Computed values

zinc silicon diarsenide (space group R3m)
functional: r²SCAN
V/N: 21.8 Å3/atom

AgZn2InSe4 (space group I-42m), -4.5% biaxial strain in the (001) plane
functional: GGA-PBEsol
V/N: 23.8 Å3/atom

zirconium disilicide (space group I4/mmm)
functional: r²SCAN
V/N: 16.4 Å3/atom
measured: ZrSi2 (Cmcm): volume = 16.79 Å³/atom (diffraction)

RhCr (space group Pmma), at 6 GPa
functional: r²SCAN+rVV10
V/N: 12.2 Å3/atom

ordered LiBaP₀.₅As₀.₅ (space group P6̄m2)
functional: GGA-PBEsol
V/N: 25.6 Å3/atom

strontium scandate (space group Ama2), -0.5% biaxial strain in the (010) plane
functional: rigid-ion Morse (force field)
V/N: 18.2 Å3/atom

spinel magnesium indium selenide
functional: optB86b-vdW
V/N: 26.2 Å3/atom

CoFe₂Ge (space group P4/mmm)
functional: HSE
V/N: 12.9 Å3/atom